Computed values

Formula & Space group & System & Method & Result & observed \\
\hline
TaAsO$_5$ & P4/n, #85 & - & TPSS & theoretical band gap 3.98 eV & - \\
PdNb$_2$S$_2$Se$_4$ & C2/m, #12 & freestanding sheet, layer count 1 & r2SCAN-L & work function Φ 5.33 eV & - \\
MgCdIn$_4$O$_8$ & R3m, #160 & neutral native In interstitial, 28-atom supercell & HSE06 hybrid DFT & theoretical largest E$_g$ near the Fermi energy 0.764 eV; theoretical HOMO-LUMO energy gap ΔE$_{HL}$ 0.000 eV & - \\
Sr2Ag2In & C2/c & (010) surface, 12.2 Å film & DFT-LDA & electronic DOS in a window of about ±0.2 eV centered on the Fermi energy 0.680 states/eV per atom & - \\
ZrMo$_2$VS$_8$ & Pmm2, #25 & As replacing S (next to 2 Mo and 1 V), on 1 of 16 sublattice sites & optB88-vdW & electronic DOS in a window of about ±0.4 eV centered on the Fermi energy 0.602 states/eV per atom & - \\
ordered In$_{0.875}$Ga$_{0.125}$Se & Cm, #8 & freestanding sheet, layer count 1 & r2SCAN+D3(BJ)-ATM & ΔH$_f$ -0.61 eV atom⁻¹ & - \\
Ag$_3$Cu & P4/nmm, #129 & - & r2SCAN-L & electronic DOS in a window of about ±0.2 eV centered on the Fermi energy 0.281 states/eV per atom & - \\
MgAl$_2$O$_4$ spinel & - & - & DFT (PBEsol) & volume 9.5 A^3/atom & volume 9.45 Å³/atom (diffraction) \\